Simulation summary

MnSbS3 (R-3, #148) | vdW-DF-C09 | calculated band gap: 0.22 eV
HfTe3, free-standing 2D crystal | DFT (PBE) | calculated band gap: 0.00 eV
GaAl5N6 (P3m1, #156) | GW (G₀W₀@PBE) | calculated band gap: 4.98 eV
WMoS2Se2 (R3m, #160), at 3 gigapascals | GW (G₀W₀@PBEsol) | calculated band gap: 0.84 eV; vs experiment: WMoS2Se2 (alloy, P63/mmc): optical gap = 1.74 eV (nanostructure, UV-Vis absorbance)
Zn2SeTe (P3m1, #156) | PBE0 | calculated band gap: 2.07 eV; vs experiment: ZnSe0.5Te0.5 (alloy, F-43m): band gap = 2.3 eV
TiNbC2 (P4/mmm), +1.5% biaxial strain in the (001) plane | optB88-vdW | calculated band gap: 0.00 eV
La4Y2O9 (R3, #146), +1% equibiaxial strain in (0001) | DFT (PBEsol) | calculated band gap: 3.87 eV
C14 TiZn2 (P63/mmc), +3% biaxial strain in the (0001) plane | BLYP | calculated band gap: 0.00 eV
In2Al3As5 (C2, #5) | HSE06@PBE | calculated band gap: 1.48 eV
AgScBi2O7 (I-4m2), at 2.5 GPa | rVV10 | calculated band gap: 0.00 eV
RbAuSe (Cmcm), +1.6% biaxial strain in the (100) plane | DFT (PBEsol) | calculated band gap: 1.65 eV
Ag2In2SeTe3 (C2, #5), -2.4% equibiaxial strain in (001) | DFT (PBEsol) | calculated band gap: 0.00 eV
VS2, free-standing 2D crystal, keeping the MoS2 lattice | DFT (LDA) (remark: doubtful: the smearing may have much effect on the result) | calculated band gap: 0.00 eV
BeZn3Te4 (P3m1, #156), [1-100]–[0001] shear strain: +3.6% | hybrid DFT (HSE06) | calculated band gap: 2.52 eV
KMgNiO6I (P312, #149), +3.6% equibiaxial strain in (0001) | DFT (PBEsol) | calculated band gap: 1.09 eV
Cs2Pb2H3Br3 (Pmm2) | HSE06@PBE | calculated band gap: 1.57 eV